Calculated properties

At the HSE06@PBE level, the (0001) InGaO3 surface (space group No. 148) (film 18.8 angstroms in thickness) shows a calculated direct gap Eg,dir of 3.266 eV. In experiments on bulk InGaO3 (β-Ga2O3 type, C2/m), the band gap is 3.3 eV (approximate).
According to HSE06@PBE, the (100) surface of stishovite (SiO2) (space group No. 136) (film 8.4 angstroms in thickness) has a calculated direct gap Eg,dir of 6.680 eV. Measurements on bulk SiO2 (P42/mnm) find an optical gap of 8.75 eV (single crystal, 290 K, optical absorption threshold).
At the rev-vdW-DF2 level, the (11-20) InGa4P3As2 surface (space group No. 160) (film 8.0 angstroms in thickness) shows a calculated direct gap Eg,dir of 1.304 eV.
At the HSE06@PBE level, the (001) K2NiF4-type Ba2PbO4 surface (film 13.4 angstroms in thickness) shows a calculated direct gap Eg,dir of 2.764 eV.
According to HSE06@PBE, the (11-20) 2H-AlP surface (film 3.9 angstroms in thickness) has a calculated direct gap Eg,dir of 3.213 eV. In the lab, bulk AlP (zincblende, F-43m) shows a smallest direct gap of 3.63 eV (at zone centre, extrapolated to 0 K).
At the GGA-PBEsol level, the (110) surface of Na4H3F (space group P4/mmm) (4.7 Å film) shows a calculated direct gap Eg,dir of 3.305 eV.
According to HSE, the (11-20) surface of CdHgTe2 (space group P3m1) (11.5 Å film) has a calculated direct gap Eg,dir of 1.579 eV.
According to PBE0, the (110) half-Heusler ScNiSb surface (film 19.2 angstroms in thickness) has a calculated direct gap Eg,dir of 1.210 eV.